Computed values

Crystal  Space group  System  lab value  Functional  Remark  Calculated minimum direct band gap [eV]
orthorhombic perovskite RbNbO₃  -  +2.4% [001] uniaxial strain, lateral dimensions fixed  -  GW (G₀W₀@PBE)  -  4.627
Al2 Ga1 In1 O6  Cm  -3% strain applied along the [100] axis  -  HSE06@PBE  -  3.924
Mg3 O5 Zn2  R3̄m  -4.5% equibiaxial strain in (0001)  -  LDA  -  2.236
B3 N2 P1  Imm2  +3% shear deformation between [001] and [100]  -  HSE06@PBE  -  1.669
H8 Li2 Sn1 Zn1  P1̄  pressure: 5 GPa  -  GGA-PBEsol  -  1.725
Ag1 Ge1 Li1 O3  Pmm2  -  -  PBE0@PBE  -  3.266
ZrI4  P2/c  +2.4% uniaxial strain along [100]  -  SCAN  -  2.072
B1 AlN  -  -1% equibiaxial strain in (111)  AlN (F-43m): smallest direct gap 5.93 eV (film, spectroscopic ellipsometry)  GGA-PBEsol  -  5.856
Ge2 N4 Sn1  P2₁/m  -1% equibiaxial strain in (100)  -  WC  -  1.206
Al1 As1  Pa3̄  -  Al1 As1 (F-43m): smallest direct gap 3.0 eV (approximate)  GGA-PBEsol  -  0.338
Mo1 S2  -  sheet, uniaxial strain of +1% parallel to the shortest primitive vector, no Poisson relaxation  -  PBE0@PBE  -  2.763
Ag3 F8 H4 Li1  R3̄m  pressure: 6 GPa  -  PBE0@PBE  -  4.616
Ge1 O7 Sc2 Si1  Cm  -  -  HSEsol  -  6.632
Hf1 O4 Zr1  P4/mmm  -  -  HSE  -  5.008
Li2 N2 Th1  P3̄  pressure: 6 GPa  -  HSE06+D4  -  3.405
Nb1 O5 Ta1  Pm  -2.25% strain applied along the [100] axis  -  GGA-PBEsol  -  2.502
A-type La₂O₃  -  -  La2O3 (C-form, Ia-3): optical gap 5.6 eV (film, onset of strong absorption, UV absorption edge)  HSE06@PBE  -  5.811
CdI2-type SnSe₂  -  -  smallest direct gap 1.97 eV (CdI2 type, single crystal, 77 K, allowed direct transitions, optical absorption edge)  revPBE+D3(BJ)  doubtful: the gap is so narrow that the bands may be crossed or inverted  0.599
Bi1 Cl3  -  sheet, -1.2% equibiaxial in-plane strain  -  HSE06@PBE  -  4.416
CdSnO2  P4/nmm  at 1 GPa  -  optB88-vdW  -  1.400
Al1 Lu1 O3  P6₃/mmc  -  -  GGA-PBEsol  -  3.726
Lu1 Nb1 O4  P4̄m2  pressure: 4 GPa  -  GGA-PBEsol  -  1.953
Ge1 Pb1 S1 Se1  Pmc2₁  -0.5% equibiaxial strain in (010)  -  HSE06@PBE  -  1.371
Cd1 Te2 Zn1  P4̄m2  -  -  GW (G₀W₀@PBE)  -  1.660